First-principles data

Cr₃Cs₂Te₆ (C2/m, #12) was studied in r²SCAN, where its cell volume per atom equals 34.2 Å³ per atom.
Within r²SCAN, Al₂GaNa₄Si₃O₁₂Br (Cc, #9) is found to have a cell volume per atom of 15.6 Å³ per atom.
Within r²SCAN+rVV10, Ga₅As₃Te₃ (Cm, #8) is found to have a cell volume per atom of 26.1 Å³ per atom.
Within r²SCAN+rVV10, Mg2RhGe (P63/mmc) is found to have a cell volume per atom of 17.1 Å³ per atom.
Ti₂Ba₃O₇ (Fmm2, #42) was studied in r²SCAN, where its cell volume per atom equals 14.4 Å³ per atom.
RbPd3O6 (C2/m) was studied in r²SCAN, where its cell volume per atom equals 16.6 Å³ per atom.
ZnOs₂Ti₃ (P3̄m1, #164) was studied in r²SCAN, where its cell volume per atom equals 14.8 Å³ per atom.
In the lab, Ga4Bi2O9 (Pbam) shows a volume of 12.27 Å³/atom (293 K, diffraction). Ga₄Bi₂O₉ (P2₁2₁2, #18) was studied in r²SCAN, where its cell volume per atom equals 13.0 Å³ per atom.
SnTi₃O₈ (Immm, #71) was studied in r²SCAN+rVV10, where its cell volume per atom equals 10.8 Å³ per atom.
CsAsTeO₆ (P312, #149) was studied in HSE06, where its cell volume per atom equals 16.7 Å³ per atom.
ordered Sr₀.₅Ca₀.₅Al₂ (F4̄3m, #216) was studied in r²SCAN, where its cell volume per atom equals 22.4 Å³ per atom.
When Nb2RbPSe10 (Pc) is measured, the volume is 26.83 Å³/atom (293 K, diffraction). Within HSEsol, Nb₂RbPSe₁₀ (Pc, #7) is found to have a cell volume per atom of 27.2 Å³ per atom.
Within r²SCAN+rVV10, zinc-blende BeTe is found to have a cell volume per atom of 22.6 Å³ per atom.
Within r²SCAN+U, NbCrO₄ (C2/m, #12) is found to have a cell volume per atom of 12.6 Å³ per atom.
Ag₂Mg₉Na (I4₁/amd, #141) was studied in r²SCAN, where its cell volume per atom equals 23.1 Å³ per atom.
In experiments on NiYSi3 (Amm2), the volume is 16.59 Å³/atom (diffraction). Within r²SCAN, NiYSi₃ (Cmmm, #65) is found to have a cell volume per atom of 16.2 Å³ per atom.